DFT results

We ran r2SCAN meta-GGA on Zn8Cu6Ni in Pm-3m and found that its ΔHf is -0.08 eV/atom.
When Ba9Ge4O in I4/m is calculated with r2SCAN meta-GGA, the ΔHf is -0.92 eV/atom.
When Cu3Ge2Ta2O12 in Pn-3 is calculated with r2SCAN+U, the ΔHf is -2.02 eV/atom.
We ran r2SCAN meta-GGA on Ag2CuAsO4 in P1 and found that its ΔHf is -0.77 eV/atom.
We ran r2SCAN+rVV10 on BeSiAs2 in Pna2_1 and found that its ΔHf is -0.28 eV/atom.
We ran r2SCAN+rVV10 on Al2Y6N in Fm-3m and found that its ΔHf is -0.64 eV/atom.
We ran HSE06 hybrid DFT on ReLiN2 in P6_3/mmc and found that its ΔHf is -0.56 eV/atom.
We ran r2SCAN meta-GGA on MnRh2Ga2Al2 in P4mm and found that its ΔHf is -0.60 eV/atom.
When CdBi2GeO6 in Pc is calculated with r2SCANh, the ΔHf is -1.43 eV/atom.
When Zn23AgO24 in C2/m is calculated with r2SCANh, the ΔHf is -1.49 eV/atom.
We ran r2SCAN meta-GGA on Fe4B3 in Immm and found that its ΔHf is 0.06 eV/atom.
We ran r2SCAN+rVV10 on CdHg5Te2S4 in C2 and found that its ΔHf is -0.27 eV/atom.
We ran r2SCAN meta-GGA on Al22Zn7O40 in C2 and found that its ΔHf is -2.99 eV/atom.
When Bi2S3 in P63mc is calculated with rev-vdW-DF2, the ΔHf is -0.40 eV/atom. Experimentally, Bi2S3 (Pnma) has a formation enthalpy of -143.1 kJ/mol, or -0.2966 eV/atom (298 K, tabulated standard enthalpy of formation).
When Al6Be2Ru3Hf in P6/mmm is calculated with r2SCAN meta-GGA, the ΔHf is -0.51 eV/atom.
When AcSi2 in I41/amd is calculated with r2SCAN+rVV10, the ΔHf is -0.63 eV/atom.
We ran r2SCAN meta-GGA on VTi2HfO6 in R3 and found that its ΔHf is -3.10 eV/atom.
When MgS in P4mm (no spin) is calculated with r2SCAN meta-GGA, the ΔHf is -1.64 eV/atom. In the lab, MgS (Fm-3m) shows a formation enthalpy of -346 kJ/mol (298.15 K).
When Sc3CsTe5 in P2_1/m is calculated with r2SCAN+rVV10, the ΔHf is -1.49 eV/atom.
When Li3FeO4 in P2/c is calculated with r2SCAN+U, the ΔHf is -1.81 eV/atom.
We ran r2SCAN meta-GGA on olivine-type GaYCaO4 and found that its ΔHf is -3.10 eV/atom.
We ran r2SCAN+rVV10 on InYS2 in C2/m and found that its ΔHf is -1.63 eV/atom.
When Ti5ScN4 in C2/m is calculated with r2SCAN meta-GGA, the ΔHf is -1.68 eV/atom.
We ran r2SCAN+rVV10 on ZnZr5Sb2 in Pnma and found that its ΔHf is -0.65 eV/atom.